DFT results

We ran r2SCAN+rVV10 on RuHCl6 (space group C2/m) (at 2 GPa) and found that its largest normal-mode wavenumber at the simulation cell's Brillouin-zone center is 1010 cm^-1 and its largest local spin magnetic moment μ_spin is 1.677 μ_B.

When MoSi2-type Au2Al (space group I4/mmm) (+1% biaxial strain in the (001) plane) is calculated with HSE12, the volume per atom is 16.5 Å^3/atom.

We ran GGA-PBEsol on Tb2B (space group #166) and found that its calculated E_gap is 0.00 eV.

When CaScAu2Ga2 (space group P-3m1) is calculated with GGA-PBEsol, the calculated E_gap is 0.00 eV.

When TiVCr4 (space group #216) is calculated with r²SCAN (remark: without LO-TO splitting), the highest-frequency Γ mode without LO–TO splitting is 446 cm^-1.

We ran HSE06 on Zr3Se2S (space group #155) and found that its transverse sound velocity v_t of the polycrystalline aggregate is 3.601 km s⁻¹ and its Debye temperature Θ_D from the average sound velocity is 445.2 K.

When Ni2AlGe (space group #123) is calculated with LDA, the calculated E_gap is 0.00 eV.

We ran AM05 on NaScCuAgCl6 (space group R3) (remark: doubtful: the cell and its end members may not have kept one structure) and found that its mixing energy relative to NaScAg2Cl6 and NaScCu2Cl6 in the R3 structure is 4.495 meV/atom.

We ran HSE06 on Na2Hf2O5 (space group #12) and found that its calculated min. direct gap is 5.042 eV.

We ran HSEsol+SOC on orthorhombic tungsten diphosphide (under biaxial strain of +2% in the (100) plane) and found that its volume per atom is 14.7 Å^3/atom. As measured, unstrained WP2 (Cmc21) has a volume of 14.64 Å³/atom (diffraction).

When Mn5Pt (space group #65) is calculated with GGA-PBEsol (remark: doubtful), the lowest optical phonon frequency at Γ (imaginary shown as negative) is 137.5 cm^-1.

When Cu2CrInO4 (space group #12) is calculated with GGA-PBEsol (remark: not the ground state), the bulk modulus B is 152 GPa.

When AgTlTe (space group #62) is calculated with vdW-DF3-opt2, the calculated E_gap is 0.54 eV.

We ran HSE06 on Mg3Cd (space group #221) and found that its calculated E_gap is 0.00 eV.

When NiSn2 (space group Fm-3m) is calculated with HSE06, the average DOS within approximately ±0.2 eV of the Fermi level is 0.312 states/eV per atom and the average Fermi velocity is 10.66 10⁵ m/s.

We ran rVV10 on SbO2At (space group Cmcm) (+1% biaxial strain in the (001) plane) and found that its energy relative to the unstrained structure is 1.713 meV/atom and its average in-plane normal stress (+ tensile, − compressive) is 1.264 GPa.

When BaAg2Se2 (space group #139) (keeping the BaAg2S2 lattice) is calculated with HSE06, the calculated E_gap is 1.76 eV.

We ran r2SCAN+rVV10 on VWIrNi (space group #47) and found that its ΔH_f is -0.27 eV atom⁻¹.

We ran SCAN on Sc3TiZn4 (space group #123) and found that its calculated E_gap is 0.00 eV.

We ran PET-MAD-S 1.6 (machine-learned potential) on BeZn4S4Te (space group #160) and found that its ΔH_f is -0.89 eV atom⁻¹.

When Lu3ScS8 (space group #1) (keeping the YLu3S8 lattice) is calculated with vdW-DF2, the calculated min. direct gap is 1.907 eV.

When HfW2VC4 (space group I4/mmm) is calculated with TM, the calculated E_gap is 0.00 eV.

We ran CHGNet 0.3.0+D3(BJ) (machine-learned potential) on In6As5N (space group P31m) (+0.5% biaxial strain in the (10-10) plane) and found that its volume per atom is 25.7 Å^3/atom.

We ran GGA-PBEsol on α-diplatinum silicide (+2.4% (100) biaxial strain, out-of-plane dimension fixed) and found that its lowest optical phonon frequency at Γ (imaginary shown as negative) is 117.6 cm^-1.

When molybdenum mononitride (MoN) (space group #194) (under biaxial strain of +1.2% in the (11-20) plane) is calculated with SevenNet-0 (machine-learned potential) (remark: without LO-TO splitting), the highest-frequency Γ mode without LO–TO splitting is 497 cm^-1.

We ran r²SCAN on Ga3BP3As (space group #38) (keeping the Ga3BP3Sb lattice) (remark: doubtful) and found that its mean clamped-ion dielectric constant is 10.60 and its direction-averaged n(0) is 3.256.

When Be3HgTe4 (space group #215) (under biaxial strain of -1.5% in the (110) plane) is calculated with GGA-PBEsol, the calculated min. direct gap is 0.854 eV.

When RbZnAs (space group #187) is calculated with PET-OMat-S (machine-learned potential), the VRH shear modulus G is 18.59 GPa, the VRH-averaged elastic modulus E is 45.73 GPa, the elastic stiffness c11 is 83.88 GPa, the elastic stiffness c12 is 23.39 GPa, the elastic stiffness c13 is 6.59 GPa and the elastic stiffness c33 is 37.97 GPa.

When MgCdSSe (space group #156) (pressurized to 6 GPa) is calculated with GGA-PBEsol, the volume per atom is 23.2 Å^3/atom.

We ran AM05 on germanium ditelluride (GeTe2) (space group #140) and found that its largest normal-mode wavenumber at the simulation cell's Brillouin-zone center is 158.6 cm^-1.

We ran GGA-PBEsol on WRu2Ni (space group I4/mmm) and found that its elastic stiffness c13 is 270.0 GPa, its elastic stiffness c33 is 411.7 GPa, its elastic stiffness c44 is 186.1 GPa, its Voigt-Reuss-Hill Poisson ratio ν_VRH is 0.309, its polycrystalline longitudinal elastic wave velocity v_l is 5.947 km s⁻¹ and its transverse sound velocity v_t of the polycrystalline aggregate is 3.126 km s⁻¹.

We ran GGA-PBEsol on NaLi2YAs2 (space group P-3m1) and found that its bulk modulus B is 46 GPa.